Compound & Space group & Case & Theory & Calculated electronic band gap [eV] & measured \\
\hline
CH6F6N3As & R-3m & at 1.5 GPa & HSE06+D3(BJ) & 5.35 & - \\
Ti2CrCN2 & Fmm2 & at 8 GPa & HSE06 & 0.00 & - \\
Au2 Ba1 Se4 V1 & I222 & spins ferromagnetic & LDA & 0.00 & - \\
Bi1 Na1 S2 & R-3m & - & HSE06@PBE & 2.12 & Bi1 Na1 S2 (alloy, Fm-3m): band gap 1.4 eV (nanostructure, optical absorption) \\
Ag1 Bi1 Ca2 Se4 & P2/m & - & optPBE-vdW & 0.76 & - \\
C10H9N3 & P-1 & at 1.5 GPa & optB88-vdW & 2.57 & - \\
C10H6S2 & P-1 & at 0.5 GPa & HSE06+D3 & 3.27 & - \\
Zn2HgSe2Te & Cm & on the lattice of Cd2HgSe2Te & HSE06 & 0.71 & - \\
S2 Sn3 Te4 & P3m1 & +4.5% uniaxial strain along [11-20], other dimensions held & r2SCAN+D3(BJ) & 0.00 & - \\
B6 N1 P5 & Pmm2 & - & GGA-PBEsol & 0.74 & - \\
Ru5 Si4 Zr1 & P4/mmm & - & r2SCAN+SOC & 0.00 & - \\
Co3 Ti2 Y1 & P4/mmm & - & GGA-PBEsol & 0.00 & - \\
C1 Ge7 & P-43m & - & TPSS & 0.00 & - \\
C18H12CuS12 & P-1 & +1.5% biaxial strain in the (010) plane, other dimensions held & HSE06+D3(BJ) & 0.00 & - \\
ordered Hf0.25Zr0.5Ti0.25O2 & C222 & -3% biaxial strain in the (010) plane & evGW@r2SCAN & 6.31 & - \\
ramsdellite TiO2 & - & +3% uniaxial strain along [010] & DD-r2SCANH & 4.39 & unstrained TiO2 (anatase, I41/amd): band gap 3.18 eV \\